Calculated properties

r2SCAN predicts that dimolybdenum carbide (space group Pbcn) (under biaxial strain of +3% in the (001) plane, other dimensions fixed) has a mean density of states in a window of roughly ±0.4 eV centred on EF of 0.590 states/eV per atom.

WC gives LaFe2Si2 (space group I4/mmm) a calculated band gap of 0.00 eV.

GFN1-xTB (tight binding) gives zinc-blende silicon carbide a relative energy vs. the P3m1 polymorph of -17.96 meV per atom.

HSEsol gives sodium oxide (space group Pn-3m) (keeping the Ag2O lattice) a calculated band gap of 2.01 eV.

r2SCAN predicts that ZrTaSi2 (space group R-3m) has a mean density of states in a window of roughly ±0.2 eV centred on EF of 0.535 states/eV per atom and an avg. Fermi velocity vF of 4.579 10⁵ m/s.

PET-OMat-S (machine-learned potential) gives an atomically thin sheet of MoSTe (biaxially strained in plane by -1%) (remark: without LO-TO splitting) a highest Γ-point phonon frequency of 422 1/cm.

HSE06 predicts that lithium bismuthate (space group R-3c) (keeping the LiNbO3 lattice) has a calculated minimum direct band gap of 2.555 eV. As measured, unstrained LiBiO3 (Pccn) has an optical gap of 1.8 eV (diffuse reflectance).

PBEsol gives TiCrN2 (space group Imma) a density of 5.968 g cm⁻³, an average nearest-neighbor distance of 2.061 Å, a unit-cell parameter a of 5.914 Å, a b of 8.290 Å and a c-axis length of 5.805 Å.

LDA predicts that Mn2FeCuSb2 (space group R3m) has a mean density of states in a window of roughly ±0.2 eV centred on EF of 0.459 states/eV per atom, a spin polarization around the Fermi energy of 98.63 % and a largest atomic spin magnetic moment of 3.530 μB.

PBE predicts that Ti7Ag3Al4 (space group P4mm) has a cell volume per atom of 16.6 Å^3/atom.

PBEsol predicts that YSc5GaN7 (space group Cm) (under biaxial strain of +2.4% in the (001) plane, other dimensions fixed) (remark: doubtful) has a total energy per atom referenced to zero strain of 18.62 meV per atom.

LDA gives boron arsenide (space group Fmm2) a cell volume per atom of 18.1 Å^3/atom. Measurements on BAs (F-43m) find a volume of 13.63 Å³/atom (diffraction).

r2SCAN predicts that SnZrO3 (space group R3m) (under biaxial strain of +1% in the (0001) plane) has a softest optical mode frequency at q = 0 (negative if unstable) of 147.4 1/cm, a mean high-frequency relative permittivity of 5.353, a n∞ (orientational average) of 2.314 and a Δn (ne − no) of -0.109.

AM05 predicts that Cu2AgSn (space group Fm-3m) has a mean density of states in a window of roughly ±0.2 eV centred on EF of 0.220 states/eV per atom and an avg. Fermi velocity vF of 12.05 10⁵ m/s.

PET-OMat-S (machine-learned potential) gives CsCu3S2 (space group C2/m) a softest optical mode frequency at q = 0 (negative if unstable) of 42.71 1/cm.

PET-OMat-S+D3(BJ) (machine-learned potential) predicts that AlInGa6Sb6As2 (space group Imm2) (under uniaxial strain of -1.6% in the [010] direction) has a total energy per atom referenced to zero strain of 1.729 meV per atom and a stress along the uniaxial loading direction (positive for tension) of -1.240 GPa.